Calculated properties

We ran r2SCAN+rVV10 on HfPt5 in #216 (at p = 10 GPa) and found that its DOS near EF (about ±0.2 eV) is 0.477 states/eV per atom.
We ran PBE on Fe5NiO8 in #166 (-1.5% (10-10) biaxial strain) (remark: not the ground state; doubtful) and found that its V/N is 9.7 A^3/atom.
When NaY2FeO6 in #148 (under uniaxial strain of -1.5% in the [0001] direction) is calculated with r²SCAN, the lattice constant a is 5.609 angstrom, the unit cell dimension c is 12.65 angstrom, the density is 5.096 g/cm3, the average nearest-neighbor distance ⟨dNN⟩ is 1.959 angstrom, the d_min(O–first shell) is 1.845 angstrom and the longest O bond length in the first coordination shell is 1.845 angstrom.
When InGaP2 in Pmc21 (Pm order with 67% unlike pairs) is calculated with SevenNet-0+D3(BJ) (machine-learned potential), the configurational energy (P3m1 ordering taken as zero) is -19.54 meV atom⁻¹.
When SrTiO3 (Pm-3m) is measured, the highest zone-centre phonon is 546 cm⁻¹ (cubic perovskite, earlier experimental reports). We ran r²SCAN on tausonite (strontium titanate) (remark: without LO-TO splitting) and found that its highest-frequency Γ mode without LO–TO splitting is 540 cm⁻¹.
We ran PBEsol on Na3Ca2Cl7 in #139 and found that its density is 1.928 g/cm3, its average nearest-neighbor distance ⟨dNN⟩ is 2.703 angstrom, its lattice constant a is 5.283 angstrom, its unit cell dimension c is 24.52 angstrom and its d_avg (Na site to first-shell neighbours) is 3.532 angstrom.
When RuCu4Al10 in #166 is calculated with PBE, the DOS near EF (about ±0.4 eV) is 0.342 states/eV per atom.
When GaAlSb2 in #156 is calculated with PBEsol, the calculated bandgap energy is 0.17 eV.
We ran PBE on CaSrSn2O6 in #38 (remark: doubtful: it includes the strain energy of another functional's geometry) and found that its ΔEf is -2.00 eV/atom.
When TaRuIrCo in #47 is calculated with MACE-MPA-0 (machine-learned potential), the V/N is 14.1 A^3/atom.
When TiMoAlC in #164 (at p = 4 GPa) is calculated with PET-OMat-S (machine-learned potential), the lowest Γ-point phonon frequency excluding acoustic modes (imaginary reported as negative) is 92.12 cm⁻¹.
In the lab, unstrained K4ZnP2 (R-3m) shows a highest zone-centre phonon of 415 cm⁻¹ (powder, far-infrared absorption). When K4ZnP2 in R-3m (on the lattice of K4CdP2) is calculated with PET-OMat-S (machine-learned potential) (remark: without LO-TO splitting), the highest-frequency Γ mode without LO–TO splitting is 378 cm⁻¹.
We ran PBEsol on NiAs-type titanium monosulfide (under uniaxial strain of +1.6% in the [0001] direction) and found that its average transverse strain is -0.518 %.
When NiHgSi4 in P4/mmm (at 6 GPa) is calculated with revPBE, the V/N is 16.2 A^3/atom.
We ran LDA on niobium diarsenide in #12 (remark: doubtful) and found that its DOS near EF (about ±0.2 eV) is 0.100 states/eV per atom.
When tetragonal yttrium oxychloride (+1.12% [001]/[100] shear strain) is calculated with HSE06, the calculated bandgap energy is 6.53 eV.